Calculations on Hf₃Ge₂ (space group P4/mbm) ((110) biaxial strain, ε = -1%) with GGA-PBE yield a density of states within about 0.2 eV of the Fermi level of 0.686 states/eV per atom.

With AM05, we obtain for RuNi (space group R-3m) (+0.75% biaxial strain in the (0001) plane) a density of states within about 0.2 eV of the Fermi level of 1.427 states/eV per atom and a mean Fermi velocity of 3.493 10⁵ m/s.

Calculations on WMoSiN (space group R3m) (at 1.5 GPa) with SCAN yield a density of states within about 0.2 eV of the Fermi level of 0.522 states/eV per atom and a mean Fermi velocity of 4.006 10⁵ m/s.

With GGA-PBEsol, we obtain for RuPtPdNi (space group Pmmm) (+3% shear strain between [001] and [010]) a density of states within about 0.2 eV of the Fermi level of 1.514 states/eV per atom, an energy relative to the unstrained cell of 5.301 meV/atom and a shear stress of 4.272 GPa.

Calculations on CrNbN₂ (space group P4/mmm) (under uniaxial strain of -0.8% in the [001] direction) with GGA-PBEsol yield a density of states within about 0.2 eV of the Fermi level of 0.442 states/eV per atom, a mean Fermi velocity of 6.142 10⁵ m/s, a spin polarisation near the Fermi level of 1.67 %, a largest spin moment on one atom of 2.077 μB, an energy relative to the unstrained cell of 1.355 meV/atom and a uniaxial stress, positive in tension of -5.699 GPa.

Calculations on antiperovskite Mn₃AlN with GGA-PBEsol yield a density of states within about 0.2 eV of the Fermi level of 0.630 states/eV per atom, a spin polarisation near the Fermi level of -27.95 % and a largest spin moment on one atom of 0.851 μB.

Calculations on AgCoO2 (space group P4/mmm) (at 16 GPa) with SCAN (remark: not the ground state) yield a density of states within about 0.2 eV of the Fermi level of 0.354 states/eV per atom, a mean Fermi velocity of 5.777 10⁵ m/s, a spin polarisation near the Fermi level of -23.79 % and a largest spin moment on one atom of 2.640 μB.

Calculations on Si₂CGe (space group Pmn2₁) (+3.6% shear deformation between [001] and [010]) with PBE+D3(BJ) yield a density of states within about 0.2 eV of the Fermi level of 0.133 states/eV per atom.

With r²SCAN, we obtain for Nb2CGe (space group P63/mmc) (on the lattice of Nb2CSn) a density of states within about 0.2 eV of the Fermi level of 0.441 states/eV per atom.

Calculations on HfTaC₂ (space group P4/mmm) (15 GPa) with GGA-PBEsol yield a density of states within about 0.2 eV of the Fermi level of 0.264 states/eV per atom.

With GGA-PBE, we obtain for HfMoCN (space group P3m1) a density of states within about 0.2 eV of the Fermi level of 0.374 states/eV per atom, a mean Fermi velocity of 3.467 10⁵ m/s, a Drude plasma energy (mean over directions) of 3.451 eV, a Drude plasma energy (in the basal plane) of 4.146 eV, a Drude plasma energy (along c) of 1.157 eV and a resistivity times mean free path, ρλ (mean over directions) of 16.38 10⁻¹⁶ Ω m².

With r²SCAN, we obtain for B27 TiSi (under uniaxial strain of -3% in the [100] direction) a density of states within about 0.2 eV of the Fermi level of 0.258 states/eV per atom.

Calculations on ZrAgZnC2 (space group I-4m2) (-2.4% biaxial strain in the (001) plane, other dimensions held) with revPBE yield a density of states within about 0.2 eV of the Fermi level of 0.437 states/eV per atom, an energy relative to the unstrained cell of 16.89 meV/atom and a mean in-plane stress, positive in tension of -5.833 GPa.

With GGA-PBEsol, we obtain for MgTe₂ (space group R3̄m) (remark: doubtful) a density of states within about 0.2 eV of the Fermi level of 0.132 states/eV per atom.

Calculations on a nanosheet of TiSSe with GGA-PBE yield a density of states within about 0.2 eV of the Fermi level of 0.233 states/eV per atom.

Calculations on Ti₂AlC MAX phase (space group P6₃/mmc) with GGA-PBEsol yield a density of states within about 0.2 eV of the Fermi level of 0.333 states/eV per atom.

Calculations on In2AsN (space group P-4m2) with PBE+D3(BJ) (remark: doubtful) yield a density of states within about 0.2 eV of the Fermi level of 0.125 states/eV per atom.

With SCAN, we obtain for NbN (space group Fm3̄m) a density of states within about 0.2 eV of the Fermi level of 0.453 states/eV per atom.

Calculations on rutile VO₂ (space group P4₂/mnm) ((110) biaxial strain, ε = -2.4%) with GGA-PBEsol yield a density of states within about 0.2 eV of the Fermi level of 0.531 states/eV per atom, a spin polarisation near the Fermi level of 59.43 %, a largest spin moment on one atom of 0.733 μB and a mean in-plane stress, positive in tension of -16.34 GPa.

Calculations on K2WAgBr6 (space group Fm-3m) with revPBE yield a density of states within about 0.2 eV of the Fermi level of 1.207 states/eV per atom.

With optB88-vdW, we obtain for ordered Ta₀.₅Nb₀.₅C (space group Pmm2) a density of states within about 0.2 eV of the Fermi level of 0.833 states/eV per atom.

With rev-vdW-DF2, we obtain for FeSe (space group P4/nmm) (remark: doubtful) a density of states within about 0.2 eV of the Fermi level of 0.752 states/eV per atom, a mean Fermi velocity of 2.446 10⁵ m/s, a Drude plasma energy (mean over directions) of 2.808 eV, a Drude plasma energy (in the basal plane) of 3.398 eV, a Drude plasma energy (along c) of 0.754 eV and a resistivity times mean free path, ρλ (mean over directions) of 17.63 10⁻¹⁶ Ω m². Experiment gives FeSe (P4/nmm) a plasma energy of 1.36 eV (film, in the basal plane, 300 K, infrared conductivity).

Calculations on NaZnO₄ (space group P2/m) (under uniaxial strain of +1.5% in the [010] direction) with PBE+D3(BJ) yield a density of states within about 0.2 eV of the Fermi level of 0.778 states/eV per atom.

Calculations on ordered CuGeSeTe₀.₅S₀.₅ (space group Pm) with rVV10 yield a density of states within about 0.2 eV of the Fermi level of 0.465 states/eV per atom.